[PBEsol] B1 KF, +1% (001) biaxial strain: computed band gap = 6.03 eV [experiment: unstrained KF (rock salt, Fm-3m): band gap = 10.8 eV (mostly low-temperature values)]
[GLLB-SC] ferroelectric NaNO2, -1% (010) biaxial strain: computed band gap = 4.47 eV [experiment: unstrained NaNO2 (Imm2): optical gap = 3.14 eV (single crystal, 298 K, approximate, optical absorption edge)]
[GW (G0W0 from PBEsol)] BN (space group #42), -0.5% (010) biaxial strain: computed band gap = 5.06 eV [experiment: unstrained BN (h-BN, P63/mmc): band gap = 5.9 eV (approximate)]
[PBE] Cu2La (space group #191), +2.4% axial strain along [0001] at fixed cross-section: computed band gap = 0.00 eV
[GW (G0W0 from PBE)] NaCl-type CsBr: computed band gap = 6.90 eV [experiment: CsBr (CsCl type, Pm-3m): band gap = 7.3 eV (mostly low-temperature values)]
[HSE06] cubic AlAs, at 1.5 GPa: computed band gap = 2.10 eV [experiment: AlAs (zincblende, F-43m) at ambient pressure: band gap = 2.13 eV (300 K, indirect)]
[PBEsol] CrB-type NbB, applied [010]–[001] shear of +1.12%: computed band gap = 0.00 eV [experiment: unstrained NbB (Cmcm): band gap = 0 eV (a metal, no gap)]
[HSE06] rock salt CaSe (space group #225), +1% axial strain in the [001] direction: computed band gap = 2.96 eV [experiment: unstrained CaSe (Fm-3m): band gap = 3.85 eV]